Calculated properties

| Crystal | Symmetry | System | measured | Theory | Remark | Result |
|---|---|---|---|---|---|---|
| Ca3SnO | P63/mmc | - | - | HSE06 | - | formation energy -1.66 eV/atom |
| Y2Sc2SnSiO | C2/m | - | - | r2SCAN | - | formation energy -1.55 eV/atom |
| BaRh2P4 | I4/mmm | - | - | r2SCAN | - | density 5.85 g/cm³; energy above competing phases 52 meV/atom; cohesive energy 4.66 eV/atom; states at Fermi level 0.45 per eV per atom |
| TaPd24Cu2Zn10Al11 | P-3m1 | - | - | r2SCAN | - | formation energy -0.68 eV/atom |
| Hf2SiN4 | Fd-3m | (310) face | - | r2SCAN | - | surface energy 1.44 J/m2 |
| Mo3ReSi8 | C2/m | - | - | r2SCAN | - | net magnetic moment 0.00 μB/atom |
| Pd8GeS | P-4 | - | - | r²SCAN+rVV10 | - | bulk modulus 171 GPa |
| Heusler Fe2TiAl | - | (311) face | - | r2SCAN | - | work function 3.70 eV |
| Rh4AuSb12 | Im-3 | (100) face, slab: large | - | RPBE | - | adsorption energy of OH by RPBE 0.26 eV; adsorption energy of OOH by RPBE 3.65 eV; adsorption energy of OH less that of OOH by RPBE -3.38 eV |
| TbPdTl | P-62m | (11-21) surface, another cut | - | r2SCAN | - | surface energy 1.08 J/m2 |
| LiCuSiS3 | P42/mnm | (101) surface | - | HSE06, as a correction to r²SCAN+rVV10 | - | ionisation energy by HSE06 6.05 eV; electron affinity by HSE06 2.87 eV |
| 1T-MoS2 | - | - | MoS2 (P63/mmc): cohesive energy = 5.13 eV per atom (heats of formation); MoS2 (hexagonal, P63/mmc): density = 5060 kg/m³ (298 K) | r²SCAN+rVV10 | - | density 4.96 g/cm³; energy above competing phases 293 meV/atom; cohesive energy 4.75 eV/atom; states at Fermi level 0.36 per eV per atom |
| Li2PdAl | P42/mmc | - | - | r2SCAN | - | net magnetic moment 0.00 μB/atom |
| Li3MnScTiO6 | C2 | - | - | r²SCAN+U | the magnetic order is undecided | largest atomic moment 4.21 μB; magnetisation 0.00 T; lead of parallel spins over the best other order 0.0 meV per magnetic atom |
| Ca2WTeO8 | P2 | neutral O vacancy, O-rich | - | r2SCAN | - | formation energy 2.21 eV |
| Sr2SiO4 | Pnma | - | - | G0W0 from r²SCAN | - | calculated band gap by G0W0 6.38 eV |
| Ba4ScHfTa2O12 | R-3m | (10-14) face | - | r2SCAN | - | surface energy 1.23 J/m2 |
| PbGaF7 | P21/c | - | - | HSE06 | - | calculated least direct gap 3.64 eV |
| Zn2P2O7 | C2/c | - | volume = 10.96 Å³/atom (diffraction) | HSE06 | - | volume 11.4 Å³/atom |
| In3AsSe3 | Pm | - | - | r²SCAN+rVV10 | - | binding energy of a hydrogen-like donor 10.5 meV; orbital radius of a hydrogen-like donor 54.9 Å; static permittivity that screens a point charge 12.6 |
| Sr2LaAl2O7 | I4/mmm | - | - | r2SCAN | - | volume 12.0 Å³/atom |
| Er4Lu3Pd4 | I4/mmm | - | - | r2SCAN | 4f levels left out | calculated band gap 0.00 eV |
| K6Bi2O | Amm2 | (001) face | - | RPBE | relaxed again to a c axis 9% longer than its try's | adsorption energy of H by RPBE 0.09 eV |
| Ta6Ga2Ge9As | C2 | (001) face | - | LDA | - | work function 4.59 eV |
| ScSbO4 | P21212 | - | - | r²SCAN+rVV10 | - | formation energy -2.61 eV/atom |
| Hf2Au | P63/mmc | - | - | r2SCAN | - | density 14.65 g/cm³; energy above competing phases 201 meV/atom; cohesive energy 5.64 eV/atom; states at Fermi level 0.92 per eV per atom |
| BiAlO3 | Pcca | - | - | r2SCAN | with spin-orbit coupling | energy above competing phases 51 meV/atom |
| ZrNiH3 | Cmcm | (021) face, non-spin-polarized | - | r2SCAN | - | work function 4.67 eV |
| Ruddlesden-Popper Ba2SnO4 | - | start: r²SCAN | - | G0W0 from r²SCAN | - | least direct gap by G0W0 from r2SCAN 5.16 eV; excess of the least direct gap over the band gap by G0W0 from r2SCAN 0.38 eV |
| TlSiTe2 | P-421c | - | - | r²SCAN+rVV10 | with most of the surface rearranged | mean surface energy of the equilibrium shape 0.22 J/m²; share of the equilibrium shape on its main form of face 56 %; flatness of the equilibrium shape 1; elongation of the equilibrium shape 1.55; sphericity of the equilibrium shape 0.88; formation energy of a 5 nm particle -0.113 eV per atom |
| Sr11Pb4Ti10O35 | P1 | (001) surface | - | r2SCAN | - | surface energy 0.53 J/m2 |
| Mg2Sn2As3P | C2 | - | - | HSE06 | - | calculated least direct gap 1.49 eV; calculated band gap with spin-orbit coupling 1.42 eV |